{"formula": "Ti3Pt3Ge2Si", "sg": "I-4m2, No. 119", "case": "+4.5% (001) biaxial strain", "xc": "PBE", "lattice constant a [Å]": 4.401, "lattice constant c [Å]": 17.01, "density [g/cm³]": 9.099, "mean distance to the nearest neighbour [Å]": 2.608, "shortest distance from Ti to its first shell of neighbours [Å]": 2.590, "longest distance from Ti to its first shell of neighbours [Å]": 2.632}
{"formula": "rock-salt TiC", "sg": "Fm-3m", "measured": "a = 4.32 Å, density 4.92 g/cm³ (298 K)", "xc": "PBEsol", "lattice constant a [Å]": 4.298, "density [g/cm³]": 5.010, "mean distance to the nearest neighbour [Å]": 2.149}
{"formula": "Zn2PbSn", "sg": "Pm", "case": "-1% biaxial strain in the (001) plane", "xc": "PBE", "lattice constant a [Å]": 4.115, "lattice constant b [Å]": 4.125, "lattice constant c [Å]": 5.696, "density [g/cm³]": 8.353, "mean distance to the nearest neighbour [Å]": 2.793, "shortest distance from Sn to its first shell of neighbours [Å]": 2.989}
{"formula": "Mg2InAl3O8", "sg": "Cm, No. 8", "case": "-2.4% (100) biaxial strain", "xc": "PBEsol", "lattice constant a [Å]": 17.07, "lattice constant b [Å]": 3.100, "lattice constant c [Å]": 5.403, "density [g/cm³]": 4.351, "mean distance to the nearest neighbour [Å]": 1.896, "shortest distance from Al to its first shell of neighbours [Å]": 1.784}
{"formula": "Si7C3", "sg": "Imm2, No. 44", "case": "at 8 GPa", "xc": "PBEsol", "lattice constant a [Å]": 3.217, "lattice constant b [Å]": 3.375, "lattice constant c [Å]": 24.70, "density [g/cm³]": 2.880, "mean distance to the nearest neighbour [Å]": 1.996, "shortest distance from C to its first shell of neighbours [Å]": 1.886}
{"formula": "Sc4InN5", "sg": "R-3m", "case": "+1.5% biaxial strain in the (10-10) plane", "xc": "PBE", "lattice constant a [Å]": 3.225, "lattice constant c [Å]": 39.87, "density [g/cm³]": 5.004, "mean distance to the nearest neighbour [Å]": 2.264, "shortest distance from N to its first shell of neighbours [Å]": 2.247, "longest distance from N to its first shell of neighbours [Å]": 2.362}
{"formula": "Gd2Zn2SiO7", "sg": "P-42_1m, No. 113", "xc": "PBE+U", "lattice constant a [Å]": 7.742, "lattice constant c [Å]": 5.328}
{"formula": "CO2", "sg": "C2", "measured": "CO2 (dry ice, Pa-3): density 1.56 g/cm³", "xc": "PBEsol", "lattice constant a [Å]": 6.060, "lattice constant b [Å]": 9.992, "lattice constant c [Å]": 4.008, "density [g/cm³]": 2.643, "mean distance to the nearest neighbour [Å]": 1.387, "β of the conventional cell [°]": 114.3}
{"formula": "C", "sg": "R-3m, No. 166", "measured": "C (hexagonal diamond (lonsdaleite, 2H), P63/mmc): density 3.52 g/cm³ (theoretical density from lattice constants)", "xc": "rev-vdW-DF2", "lattice constant a [Å]": 2.468, "lattice constant c [Å]": 20.29, "density [g/cm³]": 2.236, "mean distance to the nearest neighbour [Å]": 1.425, "shortest distance from C to its first shell of neighbours [Å]": 1.425, "longest distance from C to its first shell of neighbours [Å]": 1.425}
{"formula": "SrRu2PbO6", "sg": "P4/mmm, No. 123", "case": "at 2 GPa", "xc": "r2SCAN", "lattice constant a [Å]": 3.934, "lattice constant c [Å]": 7.822, "density [g/cm³]": 8.132, "mean distance to the nearest neighbour [Å]": 2.122}
{"formula": "W2MoGe3Si3", "sg": "Cm", "case": "+0.75% uniaxial strain along [001]", "xc": "PBEsol", "lattice constant a [Å]": 8.007, "lattice constant b [Å]": 4.598, "lattice constant c [Å]": 8.043, "density [g/cm³]": 9.943, "mean distance to the nearest neighbour [Å]": 2.622, "shortest distance from W to its first shell of neighbours [Å]": 2.612}
{"formula": "Pd4GeSi", "sg": "C2/m", "case": "-1.2% biaxial strain in the (001) plane", "xc": "PBEsol", "lattice constant a [Å]": 7.112, "lattice constant b [Å]": 3.890, "lattice constant c [Å]": 7.238, "density [g/cm³]": 9.419, "mean distance to the nearest neighbour [Å]": 2.444, "shortest distance from Pd to its first shell of neighbours [Å]": 2.433}
{"formula": "rhombohedral Cr2Se3", "case": "-1.2% (0001) biaxial strain", "measured": "unstrained Cr2Se3 (M (monoclinic, I2/m), C2/m): density 5.84 g/cm³ (X-ray density); unstrained Cr2Se3 (R-3): a = 6.25, c = 17.28 Å (diffraction)", "xc": "PBE", "lattice constant a [Å]": 6.268, "lattice constant c [Å]": 17.80, "density [g/cm³]": 5.607, "mean distance to the nearest neighbour [Å]": 2.513, "shortest distance from Cr to its first shell of neighbours [Å]": 2.507, "longest distance from Cr to its first shell of neighbours [Å]": 2.565}
{"formula": "Sn2Si3Ge5", "sg": "R3m", "case": "-0.75% biaxial strain in the (11-20) plane", "xc": "PBE", "lattice constant a [Å]": 4.110, "lattice constant c [Å]": 50.40, "density [g/cm³]": 4.601, "mean distance to the nearest neighbour [Å]": 2.473, "shortest distance from Si to its first shell of neighbours [Å]": 2.401, "longest distance from Si to its first shell of neighbours [Å]": 2.496}
{"formula": "Au2SnSe3", "sg": "Imm2, No. 44", "xc": "PBEsol", "lattice constant a [Å]": 4.363, "lattice constant b [Å]": 12.48, "lattice constant c [Å]": 5.856, "density [g/cm³]": 7.805, "mean distance to the nearest neighbour [Å]": 2.542}
{"formula": "InBN2", "sg": "P3m1, No. 156", "xc": "PBEsol", "lattice constant a [Å]": 3.034, "lattice constant c [Å]": 5.184, "density [g/cm³]": 6.172, "mean distance to the nearest neighbour [Å]": 1.701}